Calculated properties

| Crystal | Space group | Case | measured | Theory | Average volume per atom [Å³ per atom] |
|---|---|---|---|---|---|
| Ni$_2$OF$_2$ | #164 | - | - | r2SCAN+rVV10 | 10.2 |
| Mn$_3$Sn | #221 | - | Mn3Sn (P63/mmc): volume 15.77 Å³/atom (diffraction) | r²SCAN | 17.0 |
| Lu$_2$NbO$_5$(OH) | #2 | ISPIN = 1 | - | r²SCAN | 11.2 |
| ordered SO$_3$I$_2$Cl$_2$ | #2 | - | - | r2SCAN+D4 | 26.5 |
| SnPS$_3$ | #7 | - | volume 22.86 Å³/atom (diffraction) | PBE | 25.4 |
| Ba3Co3O8 | Amm2 | - | - | r2SCAN+U | 14.3 |
| Cs$_2$PtH$_4$ | #139 | - | - | r²SCAN | 24.3 |
| Cs$_2$O | #62 | - | Cs2O (R-3m): volume 33.10 Å³/atom (diffraction) | PBE | 37.2 |
| Sc$_3$Ni$_2$Al$_3$ | #63 | - | - | PBE | 17.5 |
| Na$_2$Te | #225 | - | volume 32.42 Å³/atom (diffraction) | HSE06 | 32.1 |
| OsPTe | P21/c | - | - | PBE | 19.1 |
| KVWBr$_6$ | #149 | - | - | r2SCAN+U | 32.8 |
| Sr$_3$ScP$_3$ | #161 | - | - | r2SCAN+rVV10 | 25.5 |
| ordered Cs$_{0.2}$K$_{0.8}$Br | #71 | - | - | r2SCAN+rVV10 | 37.6 |
| Cs$_4$Rb$_2$Br$_3$Cl$_3$ | #139 | - | - | r2SCAN+rVV10 | 34.9 |
| EuZrP2 | R-3m | - | - | r²SCAN | 21.7 |
| Ti$_3$Cr$_3$Si$_2$B | #189 | - | - | r²SCAN | 12.9 |
| MoPt$_2$ | #71 | - | volume 14.77 Å³/atom (diffraction) | PBE | 15.4 |
| VCr$_2$P$_3$ | #194 | - | - | r²SCAN | 14.2 |
| NaMn4HO4 | I-4 | - | - | HSE06 | 13.3 |
| GaZrF$_5$ | #99 | - | - | HSE06 | 20.4 |
| AgAuSe | #70 | - | - | r2SCAN+rVV10 | 22.5 |
| CuCl$_2$ | #15 | - | CuCl2 (C2/m): volume 21.92 Å³/atom (diffraction) | r2SCAN+rVV10 | 20.5 |
| K$_2$Te$_2$O$_7$ | #74 | - | - | r²SCAN | 13.8 |
| Rb$_5$Cd$_2$Tl$_{11}$ | #38 | - | - | r²SCAN | 36.8 |
| Cs$_2$NaInH$_6$ | #225 | - | - | r2SCANh | 17.3 |
| Sr$_2$RhO$_4$ | #64 | - | - | r²SCAN | 13.7 |
| Mg$_5$Au$_5$Sn$_7$ | #156 | - | - | r²SCAN | 23.9 |
| Na$_2$TeI$_6$ | #148 | - | - | r2SCAN+rVV10 | 38.2 |
| LuPdAl | #189 | - | - | r²SCAN | 18.9 |
| V$_4$C$_2$N | #5 | - | - | r²SCAN | 9.8 |
| Li2BaHfSi2O8 | C2/m, No. 12 | - | - | HSE06 | 12.9 |